First-principles data

We ran HSE06 on InGaAl2Sb2As2 (space group Cm) (uniaxial [010] strain of +1.2%) and found that its minimum optical phonon frequency ω_min at the Γ point (imaginary modes negative) is 44.94 1/cm.
When SrWO4 (space group P2/c) is calculated with r2SCANh, the calculated E_g (direct) is 4.740 eV.
When Ge3Si (space group Pmma) (+1.5% (010) biaxial strain) is calculated with GFN1-xTB (tight binding), the E_strained − E_unstrained is 4.273 meV per atom and the mean in-plane stress σ_∥ (positive = tensile) is 1.827 GPa.
We ran r2SCAN on LaYBi2 (space group R-3m) (+1% biaxial strain in the (10-10) plane, other dimensions held) and found that its mean density of states in a window of roughly ±0.2 eV centred on E_F is 0.101 states/eV per atom, its E_strained − E_unstrained is 2.624 meV per atom and its mean in-plane stress σ_∥ (positive = tensile) is 1.216 GPa.
When tin silver antimonide (SnAgSb) (space group P4/nmm) is calculated with HSE06, the minimum optical phonon frequency ω_min at the Γ point (imaginary modes negative) is 34.64 1/cm.
When trimanganese silicide (Mn3Si) (space group Fm-3m) (uniaxial [001] strain of -2.4%) is calculated with PBEsol+DMFT, the largest screened d-shell local moment in the paramagnetic phase is 2.159 μ_B and the largest instantaneous d-shell moment m_inst is 2.658 μ_B.
When the Mg-Ti-Ir compound MgTi2Ir (space group Fm-3m) is calculated with PET-OMAD-S (machine-learned potential), the isotropic aggregate V_P is 4.826 km s⁻¹, the polycrystalline transverse sound velocity is 2.000 km s⁻¹ and the Debye temperature from elastic constants is 269.9 K.
When the Sr-Zn-In-Sn compound SrZnIn2Sn (space group I4mm) is calculated with r2SCAN, the ρ_calc is 6.260 g/cc, the ⟨d_NN⟩ is 2.863 Å, the unit-cell parameter a is 4.785 Å, the c-axis length is 11.62 Å and the average distance from the Zn site to its 5 nearest neighbors is 2.721 Å.
When LiMgBN2 (space group I-4m2) is calculated with HSE06, the calculated E_g (direct) is 4.728 eV.
When TaWSe3S (space group Pm) (-0.75% (001) biaxial strain) is calculated with r2SCAN+D3(BJ), the calculated band-gap energy is 0.00 eV.
When tantalum vanadium nitride (TaV2N) (space group C2/m) is calculated with PBEsol, the bulk modulus B is 252 GPa.
We ran HSE06 on the Ba-Au compound Ba2Au (space group I4/mmm) and found that its minimum optical phonon frequency ω_min at the Γ point (imaginary modes negative) is 48.66 1/cm.
When CdGeAs2 (I-42d) at ambient pressure is measured, the band gap is 0.57 eV. We ran HISS+SOC on chalcopyrite cadmium germanium diarsenide (at 2 gigapascals) and found that its calculated band-gap energy is 1.04 eV.
We ran r2SCAN on the La-Ir-Al compound LaIrAl3 (space group I4mm) and found that its bulk modulus B is 97 GPa.
We ran PBEsol on CsRbNa2Ti2O6 (space group Amm2) (uniaxial [100] strain of +1.2%) and found that its E_strained − E_unstrained is 1.324 meV per atom and its uniaxial stress σ (positive in tension) is 2.327 GPa.
In experiments on unstrained SiS2 (I-42d), the volume is 21.34 Å³/atom (diffraction). We ran PBEsol on tetragonal SiS2 (space group I-42d) (-3% uniaxial strain along [001]) and found that its V/N is 21.6 Å³/atom.
We ran PBEsol+SOC on the Ti-Hg compound TiHg (space group P4/mmm) and found that its net magnetization is 0.34 μ_B/atom.
When lanthanum hafnium zirconium germanide (La2HfZrGe2) (space group C2/m) is calculated with optB88-vdW, the mean density of states in a window of roughly ±0.4 eV centred on E_F is 1.260 states/eV per atom.
When the Ta-Ni-Co compound Ta4NiCo (space group I422) (uniaxial [001] strain of +1.5%) is calculated with HSE06, the minimum optical phonon frequency ω_min at the Γ point (imaginary modes negative) is -38.60 1/cm.
We ran SevenNet-0 (machine-learned potential) on the Sc-Ir-Co-Ga compound ScIrCoGa (space group F-43m) and found that its isotropic aggregate V_P is 4.385 km s⁻¹, its polycrystalline transverse sound velocity is 1.528 km s⁻¹ and its Debye temperature from elastic constants is 211.6 K.
We ran r2SCAN on Ir7In (space group Fm-3m) and found that its V/N is 14.7 Å³/atom.
As measured, unstrained CuGaSe2 (chalcopyrite, I-42d) has a band gap of 1.73 eV (low temperature). We ran HSE06 on chalcopyrite CGSe (space group I-42d) (uniaxially strained by +1.6% along [100], zero transverse strain) and found that its calculated band-gap energy is 1.29 eV.
When tin platinum selenide (SnPt2Se6) (space group P-3m1) is calculated with r2SCAN+D3(BJ), the V/N is 22.8 Å³/atom.
When rubidium gold iodide (Rb2AuI) (space group R-3m) is calculated with GAM (remark: without LO-TO splitting), the highest-frequency Γ mode without LO–TO splitting is 80 1/cm.